Computed values

* fcc Cu(0 0 1) slab, 7.2 Å thin film: DFT (PBEsol) work function 4.63 eV [lab value: work function = 4.59 eV (fcc, single crystal, (001) face)]
* Mg-Pt-Ag compound Mg₂PtAg (P4/mmm), (1 1 0) face, 8.8 Å thin film: DFT (PBE) (remark: doubtful: it includes the strain energy of another functional's geometry) surface energy 1.05 J/m²
* hafnium zirconium sulfide (Hf₂ZrS₆) (C2/m), two-dimensional crystal, thickness of 2 layers: DFT (PBE) ionization potential 6.53 eV
* Sn₂Si₃Ge₅ (Imm2): DFT (PBEsol) (remark: doubtful: it includes the strain energy of another functional's geometry) formation energy 0.06 eV per atom
* zinc-blende GaSb (F-43m), (110) surface, 11.0 Å film: DFT-LDA ionization potential 4.71 eV [lab value: ionisation energy = 4.91 eV ((110) face)]
* In4HfGeSi2O14 (Cm): DFT (PBEsol) mean electron effective mass 0.34 electron masses
* alpha-MgCl₂ (R3̄m), two-dimensional crystal, 1 ML: HSE06@PBE calculated smallest direct gap 7.432 eV [lab value: bulk MgCl2 (R-3m): band gap = 9.2 eV]
* scandium gallium oxide (ScGa₃O₆) (Cm), neutral missing oxygen atom (VO) (next to 3 Ga), 30-site supercell: DFT (PBE) calculated widest gap near the Fermi level 2.775 eV, calculated gap between filled and empty levels 2.775 eV